Within DFT (r2SCAN), TaSbO4 (C2/c) is found to have an average volume per atom of 13.7 Å^3/atom. As measured, TaSbO4 (Pnna) has a volume of 13.37 Å³/atom (diffraction).
Within r2SCAN+U, Y₇Cu₁₆MoO₃₂ (C2) (remark: the magnetic order is undecided) is found to have a largest site-resolved magnetic moment of 0.64 μB, a magnetic polarization J of 0.02 T and an E(lowest non-FM order) − E(FM) of -6 meV per magnetic atom.
The (111) facet of Sc₃Ta₃Os₈Sn₂ (Pm-3m) was studied in r2SCAN+rVV10, where its E_surf equals 3.14 J m-2.
Sr₄RhSn₂O₁₀ (P2₁/c) was studied in DFT (r2SCAN) (remark: the magnetic order is undecided), where its net spin moment equals 0.06 μB/atom.
Ba₅W₄O₁₅ (P6₃/mmc) was studied in r2SCAN+rVV10, where its shear modulus G equals 60 GPa and its E-modulus equals 156 GPa.
Within DFT (r2SCAN), LaCo3 (Pnma) is found to have an average volume per atom of 17.3 Å^3/atom.
Cs₆SiTeF₈ (Fm-3m) (gap: G0W0) was studied in the Bethe-Salpeter equation (on r2SCAN's bands), where its Bethe-Salpeter binding energy Eb of the first singlet exciton equals 0.596 eV, its energy of the first bright exciton relative to the lowest singlet exciton equals 58 meV, its splitting between the lowest singlet and the first non-dark singlet equals 58 meV, its total oscillator strength density of the lowest-lying bright exciton equals 1.54 per nm³, its lowest bright exciton oscillator strength for optimally polarised light equals 1.5 per nm³ and its exciton singlet–triplet splitting equals 270.4 meV.
Within DFT (r2SCAN), Ta₅Ge₄ (I4/m) is found to have an average volume per atom of 18.7 Å^3/atom.
ScGa2Al3 (P4/mmm) was studied in DFT (r2SCAN), where its net spin moment equals 0.00 μB/atom.
PbO (P4/nmm) was studied in hybrid DFT (HSE06), where its calculated energy gap equals 2.60 eV. In the lab, PbO (P4/nmm) shows a band gap of 1.9 eV (tetragonal alpha-PbO, optical measurement).
Within HSE06, as a correction to r2SCAN+rVV10, the (110) facet of ordered In₀.₁₂₅Ga₀.₈₇₅As (F-43m) is found to have an ionization energy I from DFT-HSE06 of 5.25 eV and a HSE06 electron affinity of 4.12 eV.
Ta7TlTe2 (P4/mmm) was studied in r2SCAN+rVV10, where its formation energy per atom equals -0.12 eV atom⁻¹.